Computed values

We ran PBEsol on Cd2MgS3 (P3m1) (+3.6% biaxial strain in the (0001) plane, other dimensions held) and found that its conduction-band effective mass is 0.15 m_e.

We ran PBEsol on β-nickel monoaluminide and found that its Poisson's ratio (Hill) is 0.305, its polycrystalline longitudinal sound velocity is 6.792 km/s, its transverse elastic wave velocity in the polycrystal is 3.597 km/s and its Debye temperature from elastic wave velocities is 526.2 K. In experiments on NiAl (Pm-3m), the Poisson's ratio is 0.31 (single crystal, aggregate average of measured single-crystal constants).